Simulation summary

crystal, space group, case, theory, remark, result, observed
InGaSb2, P3m1, -, PET-OMat-S (machine-learned potential), without LO-TO splitting, top optical phonon 189 cm-1, -
NiIr3Ge2Si2, Fmm2, -, PBE, -, energy of formation -0.31 eV/atom, -
2H-VS2, -, "freestanding sheet, 4 ML", PBE+D3(BJ), -, work function 5.98 eV, -
AlB2-type TiB2, P6/mmm, "neutral V_B center, 24-atom cell, B-rich growth conditions", r2SCAN, -, defect formation energy 3.66 eV, -
InGaP2 (100), Pmn21, 8.0 Å thick layer, HSE06@PBE, -, computed band gap 2.40 eV, InGaP2 (phase not stated): band gap = 1.83 eV (p-type layer in tandem cell)
galena (PbS), Fm-3m, "(001) surface, 17.7 Å film", r2SCAN+rVV10, doubtful: it includes the strain energy of another functional's geometry, surface energy 0.34 J/m2, -
GeSn7, P-43m, "neutral V_Sn center (next to 1 Ge and 3 Sn), 32-atom supercell", RPBE, -, density of states within about 0.4 eV of the Fermi level 0.339 states/eV per atom, -
Ti3CN2, P-3m1, "neutral C-on-N antisite, 24-atom cell, from the pure elements", PBE, -, defect formation energy 1.55 eV, -
Cu4Mn2SiGeS8, Pm, -, PBE, -, hole mass (harmonic mean over directions) 0.478 m_e; largest spin moment on one atom 4.175 μB; energy of mixing from Cu2MnGeS4 and Cu2MnSiS4 in the Pmn21 structure 0.858 meV/atom, -
TiVC2 (10-10), R-3m, 4.3 Å thick layer, PBE, -, density of states within about 0.2 eV of the Fermi level 0.643 states/eV per atom, -
Li4NH, I41/a, "(001) surface, 7.4 Å film", PBE+D4, -, electron affinity 1.37 eV, -
B2 CsCl, -, -, PBEsol, -, volume 33.5 Å³/atom, volume = 34.84 Å³/atom (diffraction)
RbLiCu2Te2, P-3m1, "neutral Cu_Li center, pure-element reservoirs, 24-atom supercell", PBE+D3(BJ), doubtful: it includes the strain energy of another functional's geometry, defect formation energy 1.78 eV, -
Cu2MnSiS4, Pmn21, -, HSEsol, -, largest spin moment on one atom 4.445 μB, "ordered moment = 4.1 μB (for Mn, 2 K, neutron powder diffraction)"
MgZnGa4O8, F-43m, "neutral Zn_Ga center, pure-element reservoirs, 28-atom supercell", vdW-DF-C09, doubtful: it includes the strain energy of another functional's geometry, defect formation energy 2.82 eV, -
Ge3Si3N8, P-6, "neutral Ge_Si center, pure-element reservoirs, 28-atom supercell", PBE, -, defect formation energy 2.42 eV, -
FeCoB, Ima2, "(010) surface, 5.0 Å film", PBE, -, computed band gap 0.00 eV, -
InAlS3, P63/mmc, -, LDA, -, lattice constant a 3.909 Å; lattice constant c 15.12 Å, -
alpha-ZrSi, -, -, optB88-vdW, -, density of states within about 0.2 eV of the Fermi level 0.254 states/eV per atom, -
In2AsO5, P-1, -, PBE, -, bulk modulus 74 GPa, -
Sn3S5Se, P3m1, -, PBE0, -, computed widest gap near the Fermi level 2.195 eV; computed gap between filled and empty levels 2.195 eV, -
YScN2 (110), P4/mmm, 21.3 Å thick layer, PBE, -, ionization energy 3.23 eV, -
MgZn2O3, Cmc21, -, SevenNet-0+D3(BJ) (machine-learned potential), -, volume 12.1 Å³/atom, -
CuPt-ordered Ga2AsSb, -, -, LDA, doubtful, density of states within about 0.2 eV of the Fermi level 0.030 states/eV per atom, -